| Crystal | Space group | System | measured | Theory | Remark | Largest local magnetic moment (spin contribution) [μB] |
|---|---|---|---|---|---|---|
| M'-gadolinium tantalate | - | - | - | GAM | - | 6.764 |
| CoVO4 | No. 12 | (001) surface, 5.9 Å slab | - | HSE06 hybrid DFT | - | 1.857 |
| Cu2MnSiS4 | No. 121 | - | Cu2MnSiS4 (Pmn21): ordered moment = 4.1 μB (for Mn, 2 K, neutron powder diffraction) | PBEsol+U | - | 4.509 |
| cesium hexafluoroosmate(V) (CsOsF6) | No. 166 | - | - | mBJ | - | 2.610 |
| Mg2VO4 | Fd-3m | - | - | HSE06 hybrid DFT | - | 0.811 |
| HoSI | No. 59 | 2D sheet, layer count 1 | - | HSE06+D3(BJ) | - | 3.950 |
| Rb2TlTb3S6 | No. 12 | - | - | HSE06 hybrid DFT | - | 5.900 |
| β1-potassium hexafluorouranate(IV) | - | - | - | HISS | - | 1.709 |
| Cu3NiV4O14 | P1 | - | - | AM05 | doubtful: the run may have ended in a false, metastable or unconverged electronic or spin state | 1.449 |
| H2MnOCl2 | No. 62 | (100) surface, 13.3 Å slab | - | DFT (PBEsol) | doubtful: the result may have an error that comes from the set-up or the analysis | 4.246 |
| CoCu | No. 166 | (10-11) surface, 4.3 Å slab | - | HISS | - | 1.971 |
| MnNiCu2 | No. 119 | (100) surface, 5.4 Å slab | - | DFT (PBEsol) | - | 3.889 |
| CdCl2-type cobalt chloride | - | - | ordered moment = 3.1 μB (rhombohedral, for Co, neutron diffraction) | DFT (PBEsol) | - | 2.514 |
| tritin octafluoride (Sn3F8) | No. 14 | As-for-Sn substitution (6-fold site), 1 in every 12 substituted | - | N12-SX | doubtful: differences from other cells or methods may come from unequal k-meshes, smearings or other settings | 0.465 |
| U2Ni12P7 | No. 174 | La-for-U substitution (18-fold site), 1 in every 4 substituted | - | DFT (PBEsol) | - | 1.606 |
| NdZnAsO | P4/nmm | - | - | HISS | - | 2.875 |
| NaSrCuF6 | P312 | - | - | r2SCAN meta-GGA | - | 1.242 |
| Ca2CrNbO6 | No. 14 | - | - | HSE12 | not the ground state | 2.591 |
| CsInVCl6 | No. 149 | (11-20) surface, 13.0 Å slab | - | DFT (PBEsol) | not the ground state | 2.388 |
| RbTiSe2 | No. 15 | (001) surface, 11.0 Å slab | - | HSE03 | - | 0.893 |
| Mg2MnBr6 | No. 162 | - | - | LAK | - | 4.516 |
| Ba3Ru2NiO9 | No. 164 | - | - | r2SCAN-L | not the ground state | 1.905 |
| Ba2CrO3F | No. 129 | (100) surface, 9.8 Å slab | - | r2SCAN meta-GGA | - | 2.463 |
| YMnC2 | No. 194 | (11-20) surface, 6.7 Å slab | - | HSE06 hybrid DFT | doubtful: the result may have an error that comes from the set-up or the analysis | 3.134 |
| H2MnSeO5 | No. 15 | - | - | r2SCAN+rVV10 | not the ground state | 4.361 |
| wolframite-type nickel molybdate | - | - | NiMoO4 (C2/m): ordered moment = 1.45 μB (for Ni, 1.5 K, neutron powder diffraction) | mTASK | not the ground state | 1.717 |
| H2MnPO5 | No. 15 | - | - | r2SCAN meta-GGA | not the ground state | 3.454 |
| Mn3ReO6 | P21/c | (010) surface, 5.2 Å film | - | HSE06 hybrid DFT | not the ground state; doubtful: the result may have an error that comes from the set-up or the analysis | 4.180 |
| potassium ferrite (KFeO2) | No. 122 | - | KFeO2 (Pbca): ordered moment = 3.91 μB (for Fe, neutron powder diffraction) | r2SCAN+rVV10 | - | 3.637 |
| KCr3O8 | No. 2 | - | - | r2SCAN+rVV10 | - | 2.371 |
| K3Ag3Os3ICl17 | No. 1 | - | - | MS1 | - | 1.369 |
| RbCuMnTe2 | No. 22 | - | - | HLE17 | - | 4.430 |